Simulation summary

Task: estimate the r2SCAN+D3(BJ) result for PI3 [R-3] (at 4 gigapascals).
Answer: theoretical VBM–CBM gap 1.84 eV

Q: What does MACE-MPA-0 (machine-learned potential) give for RuCo3Cu2 intermetallic [Pmmm]?
A: The volume per atom is 11.9 Å3/atom.

Task: estimate the DFT-LDA result for TaNb2ZrN4 [R3m].
Answer: electronic DOS in a window of about ±0.2 eV centered on the Fermi energy 0.424 states/eV per atom

Q: What does SevenNet-l3i5 (machine-learned potential) give for ordered Al0.5Ga0.5P [P-4m2]?
A: The volume per atom is 20.8 Å3/atom.

Task: estimate the GGA-PBEsol result for Pb2F3Cl [R3m].
Answer: single-crystal elastic constant C33 65.07 GPa, single-crystal elastic constant C44 9.75 GPa, ν (Hill average) 0.355, longitudinal wave speed c_L in a polycrystal 3.011 km s⁻¹, polycrystalline shear wave velocity 1.428 km s⁻¹ and θ_D from elastic constants 174.6 K

Q: What does r²SCAN give for ordered In0.375Ga0.625P [Pm]?
A: The electron band mass is 0.17 m_e.

Q: What does GGA-PBEsol give for lithium aluminum fluoride (LiAlF4) [P-43m]?
A: The ν (Hill average) is 0.352.

Q: What does GGA-PBE give for a freestanding sheet of zirconium tin selenide (ZrSnSe4) (uniaxial strain of +2.4% in the sheet plane, transverse to the shortest primitive vector, no Poisson relaxation)?
A: The nearest-neighbor distance averaged over all atoms is 2.718 Å, the geometric thickness (center to center of the outermost atoms) is 3.164 Å, the smallest first-neighbour distance of tin is 2.730 Å and the first-shell Sn bond distance (max.) is 2.847 Å.

Task: estimate the GGA-PBEsol result for a freestanding sheet of VWS2Se2 (remark: doubtful: the average over energy may be far from the value at the Fermi level itself, and can even change the other way).
Answer: electronic DOS in a window of about ±0.2 eV centered on the Fermi energy 0.464 states/eV per atom

Q: What does CHGNet 0.3.0 (machine-learned potential) give for alpha-Zr [P63/mmc] ([0001], [1-100] shear strain component = +1.12%) (remark: without LO-TO splitting)?
A: The highest optical phonon frequency at Γ is 117 cm^-1.

Task: estimate the SevenNet-0 (machine-learned potential) result for NaLaZr2O6 [I-42m] (+1.5% biaxial strain in the (001) plane).
Answer: ΔE vs. the undeformed cell 4.904 meV/atom and avg. in-plane stress (+ = tension) 3.678 GPa

Task: estimate the GGA-PBE result for calcite-type InBO3 [R-3c].
Answer: volume per atom 10.9 Å3/atom
Experiment gives InBO3 (R-3c) a volume of 10.36 Å³/atom (296 K, diffraction).

Task: estimate the r²SCAN result for ruthenium germanide (RuGe) [P63/mmc] (starting model isostructural with NiAs) (remark: doubtful).
Answer: ⟨v_F⟩ 2.012 10⁵ m/s

Q: What does DFT-LDA give for B1 SiC?
A: The electronic DOS in a window of about ±0.2 eV centered on the Fermi energy is 0.123 states/eV per atom and the structural energy difference relative to the R3m form is 670.0 meV/atom.

Task: estimate the MACE-MPA-0 (machine-learned potential) result for CeLaZn4 [Imm2] (+1.5% biaxial strain in the (001) plane).
Answer: ΔE vs. the undeformed cell 2.065 meV/atom and avg. in-plane stress (+ = tension) 1.008 GPa

Q: What does GGA-PBEsol give for Cd6S5Se [P3m1] (remark: without LO-TO splitting)?
A: The highest optical phonon frequency at Γ is 294 cm^-1.

Task: estimate the r²SCAN result for palladium nickel germanide (PdNiGe2) [Pmn21] (ε_[001] = +1%, uniaxial).
Answer: electronic DOS in a window of about ±0.2 eV centered on the Fermi energy 0.311 states/eV per atom, ΔE vs. the undeformed cell 0.521 meV/atom and applied uniaxial stress (σ > 0 for tension) 1.164 GPa

Q: What does GGA-PBE give for TiSn3S6Se2 [Cm] ((001) biaxial strain, ε = -1.2%) (remark: doubtful: the gap is so narrow that the bands may be crossed or inverted)?
A: The theoretical E_g (direct) is 0.159 eV.

Q: What does AM05 give for ordered Na0.5Li0.5TaO3 [R3] ((10-10) biaxial strain, ε_∥ = -3%, ε_⊥ = 0)?
A: The directional harmonic mean hole mass ⟨1/m_h*⟩⁻¹ is 2.422 m_e.

Q: What does GGA-PBEsol give for chromium molybdenum oxide (CrMoO6) [P4mm]?
A: The volume per atom is 13.4 Å3/atom.

Q: What does r²SCAN give for ThAu2 intermetallic [P6/mmm] (at 4.5 gigapascals)?
A: The volume per atom is 21.9 Å3/atom.
Experimentally, ThAu2 (P6/mmm) at ambient pressure has a volume of 22.25 Å³/atom (diffraction).

Q: What does PBE+D3(BJ) give for TaMoS4 [P-6m2] (-3.6% biaxial strain in the (0001) plane)?
A: The volume per atom is 16.9 Å3/atom.

Task: estimate the r²SCAN result for In3NP2 [Pm] ((001) biaxial strain, ε = -0.8%).
Answer: ΔE vs. the undeformed cell 1.539 meV/atom and avg. in-plane stress (+ = tension) -1.340 GPa

Q: What does DFT-LDA give for ordered W0.5Mo0.5S2 [P-6m2]?
A: The volume per atom is 17.0 Å3/atom.

Q: What does GGA-PBEsol give for lanthanum yttrium oxide (LaYO3) [P3m1]?
A: The bulk elastic modulus is 133 GPa.

Task: estimate the DFT-LDA result for potassium silver tantalum sulfide (KAg2TaS4) [I-42m] (remark: doubtful).
Answer: directional harmonic mean hole mass ⟨1/m_h*⟩⁻¹ 1.060 m_e

Task: estimate the GGA-PBEsol result for ordered Mg0.5Cd0.5Te0.75Se0.25 [C2].
Answer: volume per atom 32.0 Å3/atom

Task: estimate the SCAN result for Mo2Co intermetallic [I4/mcm] (lattice parameters set to Ta2Co values).
Answer: electronic DOS in a window of about ±0.2 eV centered on the Fermi energy 1.050 states/eV per atom

Q: What does GLLB-SC give for ordered BaZr0.5Ti0.5O3 [Pmm2] ((001) biaxial strain, ε = -2.25%)?
A: The theoretical VBM–CBM gap is 4.69 eV.
In the lab, unstrained BaZr0.5Ti0.5O3 (alloy, Pm-3m) shows a band gap of 3.3 eV (diffuse reflectance).

Q: What does GGA-PBEsol give for Nb3Mo3AgAl intermetallic [Pmm2] (under uniaxial strain of +2.4% in the [010] direction, other dimensions fixed)?
A: The electronic DOS in a window of about ±0.2 eV centered on the Fermi energy is 1.078 states/eV per atom, the ΔE vs. the undeformed cell is 9.400 meV/atom and the applied uniaxial stress (σ > 0 for tension) is 7.779 GPa.

Task: estimate the GGA-PBE result for ZnGeO3 [Ibam].
Answer: volume per atom 14.4 Å3/atom

Q: What does PET-MAD-S 1.6 (machine-learned potential) give for zirconium niobium nitride (ZrNb2N3) [Immm] ((001) biaxial strain, ε = +1%)?
A: The ΔE vs. the undeformed cell is 2.487 meV/atom and the avg. in-plane stress (+ = tension) is 3.455 GPa.